Within DFT (r2SCAN), skutterudite Pt4NdGe12 is found to have a volume of 19.0 Å³ per atom.

Measurements on SnS (Pnma) find a volume of 24.31 Å³/atom (diffraction). orthorhombic tin monosulfide in Pnma was studied in r²SCAN+rVV10, where its volume equals 24.5 Å³ per atom.

Within DFT (r2SCAN), AgK3Rb4F8 in R-3m is found to have a volume of 19.8 Å³ per atom.

Within DFT (r2SCAN), Sn3Zr5 in P63/mcm is found to have a volume of 22.8 Å³ per atom.

Within r²SCAN+rVV10, ThMnRa3S6 in R-3c is found to have a volume of 28.0 Å³ per atom.

When MnB2 (P6/mmm) is measured, the volume is 7.92 Å³/atom (diffraction). manganese diboride in Immm was studied in DFT (r2SCAN), where its volume equals 7.3 Å³ per atom.

SnGaIn3 in P21/m was studied in DFT (r2SCAN), where its volume equals 25.4 Å³ per atom.

Zn3Au2NiSc3 in P-62m was studied in DFT (r2SCAN), where its volume equals 17.2 Å³ per atom.

Sc6BiSe2S3 in C2/m was studied in DFT (r2SCAN), where its volume equals 20.0 Å³ per atom.

Ti3AlNaO8 in Cm was studied in DFT (r2SCAN), where its volume equals 10.7 Å³ per atom.

Within DFT (r2SCAN), AuPdHf4 in P4/mmm is found to have a volume of 19.8 Å³ per atom.

Within DFT (r2SCAN), RuMn8Nb3 in P3m1 is found to have a volume of 14.3 Å³ per atom.

Hg2AsF3 in P-1 was studied in r²SCAN+rVV10, where its volume equals 20.5 Å³ per atom.

Within DFT (r2SCAN), AgMg2Y3 in P4/mmm is found to have a volume of 26.3 Å³ per atom.

Ga3AgCu4La2 in P-4m2 was studied in DFT (r2SCAN), where its volume equals 18.7 Å³ per atom.

In experiments on C30H46 (P-1), the volume is 7.95 Å³/atom (100 K, diffraction). Within r²SCAN+rVV10, C30H46 in P-1 is found to have a volume of 7.6 Å³ per atom.

Hg3SiO2F6 in P-3m1 was studied in r²SCAN+rVV10, where its volume equals 15.2 Å³ per atom.

Rh4ZrMg3 in R-3m was studied in DFT (r2SCAN), where its volume equals 15.5 Å³ per atom.

MgCu3Zn3 in P63/m was studied in DFT (r2SCAN), where its volume equals 13.3 Å³ per atom.

Within DFT (r2SCAN), In6IrBa in P4/mmm is found to have a volume of 26.2 Å³ per atom.

Within DFT (r2SCAN), Sn3InSc2 in I41/amd is found to have a volume of 23.2 Å³ per atom.

Sn3GaPd4La2 in P-4m2 was studied in DFT (r2SCAN), where its volume equals 22.0 Å³ per atom.

Within r²SCAN+rVV10, CsRbEu2Sb2 in P4mm is found to have a volume of 44.1 Å³ per atom.

Within DFT (r2SCAN), ZnRuGe4 in I4/mcm is found to have a volume of 16.2 Å³ per atom.